At the r²SCAN level, Ti6VIn (R-3m) shows a volume of 18 Å³/atom.
At the r2SCAN+rVV10 level, AuSn2Sb (R3m) shows a volume of 26 Å³/atom.
According to r²SCAN, PtCu2Sn8 (C2/m) has a volume of 24 Å³/atom.
According to r²SCAN, BaIn (Cmcm) has a volume of 36 Å³/atom.
According to r²SCAN, Ca5GaAl4Si5 (P-6m2) has a volume of 22 Å³/atom.
According to r2SCAN+rVV10, BaBiTe2F (P4/nmm) has a volume of 31 Å³/atom.
At the r2SCAN+rVV10 level, C12H24CaCl2N6O7 (C2) shows a volume of 10 Å³/atom.
At the r²SCAN level, Zr3NbIn2 (Cmmm) shows a volume of 22 Å³/atom.
According to r²SCAN, MnPd4 (I4/m) has a volume of 15 Å³/atom.
At the r²SCAN level, Yb2CoIr3 (R-3m) shows a volume of 17 Å³/atom.
According to r2SCAN+rVV10, Cu2MnSnTe3S (Cm) has a volume of 26 Å³/atom.
Measurements on KBa2P5O15 (Pc) find a volume of 14.83 Å³/atom (diffraction). According to r²SCAN, KBa2P5O15 (Pc) has a volume of 15 Å³/atom.
When KTaO3 (Pm-3m) is measured, the volume is 12.69 Å³/atom (298 K, diffraction). According to r²SCAN, perovskite potassium tantalum oxide has a volume of 13 Å³/atom.
At the r²SCAN level, Ca2Pd4Ga5 (Fmmm) shows a volume of 19 Å³/atom.
At the r²SCAN level, Sc2ZrAl2 (Cmcm) shows a volume of 20 Å³/atom.
At the r2SCAN+U level, Cu2Mn(PO4)2 (P1) shows a volume of 11 Å³/atom.
According to r²SCAN, Cr2NiRh9 (P4/mmm) has a volume of 13 Å³/atom.
According to r2SCAN+U+rVV10, Fr2NiI4 (P21/m) has a volume of 46 Å³/atom.
According to r²SCAN, FeSi64 (P-43m) has a volume of 20 Å³/atom.
According to r²SCAN, Ta2Mn3Ni (R-3m) has a volume of 14 Å³/atom.
At the r²SCAN level, Y4CS3 (Cmmm) shows a volume of 20 Å³/atom.
When FeF2 (P42/mnm) is measured, the volume is 12.17 Å³/atom (diffraction). At the r2SCAN+U level, ferrous fluoride (Pbca) shows a volume of 11 Å³/atom.
According to r²SCAN, Ca3Ir4In7 (C2/m) has a volume of 22 Å³/atom.
At the r²SCAN level, InOsO4 (P2_1/c) shows a volume of 12 Å³/atom.
At the r²SCAN level, Y2Pt4Zn3 (Cmce) shows a volume of 18 Å³/atom.
At the r²SCAN level, Ba3SrPa2O9 (C2) shows a volume of 18 Å³/atom.
At the r²SCAN level, Y4PdAg2Al (R-3m) shows a volume of 23 Å³/atom.
According to r²SCAN, CaAu4Si (Cmcm) has a volume of 19 Å³/atom.
At the r2SCAN+rVV10 level, Cs2SnBr4Cl2 (C2/m) shows a volume of 33 Å³/atom.
As measured, TbNi(SO4)(OH)3 (P212121) has a volume of 10.25 Å³/atom (223 K, diffraction). At the r2SCAN+U level, TbNi(SO4)(OH)3 (P212121) shows a volume of 10 Å³/atom.
According to r²SCAN, CeFeSi2 (P-1) has a volume of 17 Å³/atom.
In the lab, V2O3 (R-3c) shows a volume of 9.91 Å³/atom (diffraction). According to r2SCAN+U, vanadium trioxide (P1) has a volume of 10 Å³/atom.